Computed values

Crystal; Symmetry; Case; Functional; Result; expt.
CuInSe2; P-4m2; -; r2SCAN+rVV10; cell volume per atom 24.2 Å3/atom; CuInSe2 (I-42d): volume = 24.29 Å³/atom (diffraction)
Mg8Al; C2/m; (110) surface; r2SCAN+rVV10; surface formation energy 0.79 J m-2; -
ScMg₃(111); Pm-3m; -; r2SCAN meta-GGA; WF 3.72 eV; -
ScGaO₃; P6₃cm; -; r2SCAN+rVV10; average electron effective mass 0.46 m0; -
Rb₂In₄O₇; P-31m; -; r2SCAN meta-GGA; "G 42 GPa; Young's modulus (Y) 111 GPa"; -
Ta₃W; Immm; Ga in dilute solid solution; r2SCAN meta-GGA; "Ga solution energy E_sol -0.19 eV; dissolution energy of gallium at saturation 0.72 eV; Ga impurity relaxation volume Ω_rel -0.4 Å^3"; -
imiterite (Ag₂HgS₂); -; -; r2SCAN meta-GGA; net spin moment 0.00 μB/atom; -
(HNO₃)(XeF₂); Pnma; -; PBEsol with ACBN0's U's; theoretical ACBN0 band gap 3.46 eV; -